Computed values

Within BEEF-vdW, half-Heusler BiGdPd is found to have a bulk modulus of 67 GPa. Au (Fm-3m) was studied in LAK, where its volume equals 19.2 Å³/atom. Experiment gives it a volume of 16.88 Å³/atom (293 K, diffraction). Co$_{2}$FeGa (No. 225) was studied in HSE06+D3, where its formation energy equals -0.30 eV/atom. In experiments on it, the formation enthalpy is -103.2 kJ/mol (powder, 298 K, high-temperature direct synthesis calorimetry). CdI2-type I$_{2}$Mg was studied in BLYP (remark: it relaxed far from the starting structure), where its formation energy equals -1.13 eV/atom. In the lab, I2Mg (P-3m1) shows a formation enthalpy of -364 kJ/mol (trigonal). Within PBE, B$_{4}$Cr$_{3}$ (No. 71) is found to have a spin moment of Cr of 0.00 μB. Within rVV10, La$_{2}$O$_{6}$S (No. 15) is found to have a calculated least direct gap of 4.75 eV. When it is measured, the band gap is 5.3 eV (monoclinic). tetragonal Cu2CeSi2 (I4/mmm, no. 139) was studied in r2SCAN+D4, where its elastic constant C33 equals 203 GPa, its elastic constant C44 equals 94.3 GPa and its elastic constant C66 equals 70.8 GPa. perovskite YTiO3 (Pnma) was studied in B3LYP, where its magnetic moment equals 0.20 μB/atom. Measurements on it find a saturation moment per atom of 0.168 μB (orthorhombic GdFeO3-type perovskite, single crystal, 5 K, SQUID magnetometry).